Calculated properties

(101̄0) hexagonal CdTe surface, 16.1 Å film
functional: WC
electron affinity: 4.33 eV
experimental value: CdTe (F-43m): electron affinity = 4.28 eV